Computed values

Task: estimate the r2SCAN+rVV10 result for Rb$_{2}$RaH$_{4}$ [I$\bar{4}$2d].
Answer: atomic volume 22 Å³/atom

Q: What does our DFT code (PBEsol) give for C: diamond with 1 Si added and 2 C removed, structure 7636f7?
A: The energy referenced to the starting point is -4.62 eV.

Task: estimate the GW (G0W0@r2SCAN) result for lithium indium oxide [I4$_{1}$/amd] (start: r²SCAN).
Answer: computed band gap 3.9 eV
In the lab, LiInO2 (I41/amd) shows a band gap of 4.0 eV (tetragonal, powder, UV-vis diffuse reflectance).

Q: What does PBEsol rigid separation give for WC on the HfO$_{2}$/SiO$_{2}$ bilayer dielectric (3 nm/0.5 nm) with 2 tantalum atom(s) at the contact plane and 2 yttrium atom(s) at the cap plane?
A: The interface separation work (W$_{sep}$) is 5.48 J/m^2.

Task: estimate the r²SCAN result for PrCo2In [Pmma] (remark: 4f moments left out; the magnetic order is undecided).
Answer: largest atomic magnetic moment 2.03 Bohr magnetons, magnetisation μ$_{0M}$ 0.55 T, abs((N_↑ − N_↓)/(N_↑ + N_↓)) at E$_{F}$ 5 % and energy of the lowest non-ferromagnetic order relative to the ferromagnetic state 2 meV per magnetic atom

Task: estimate the VASP (PBEsol with hybrid band edges) result for cubic GaN, doped with 10^16.7 cm⁻³ Mg, grown at 1400 °C with anion share 0.9 and 10^−2 bar of hydrogen, annealed at 800 °C (remark: hydrogen from H2 or its compound with the anion, whichever gives it the lower chemical potential).
Answer: thermal ionisation energy of the acceptor 0.127 eV

Task: estimate the r²SCAN result for ThAuSi [P$\bar{6}$m2].
Answer: total magnetic moment per atom 0.0 μ_B/atom

Task: estimate the PBE result for KW$_{4}$P$_{5}$ [P6$_{3}$/mmc] (non-spin-polarized).
Answer: mass per unit volume 9.29 g/cm3, cohesive energy (E$_{coh}$) 5.58 eV atom⁻¹ and DOS at E$_{F}$ 0.32 per eV per atom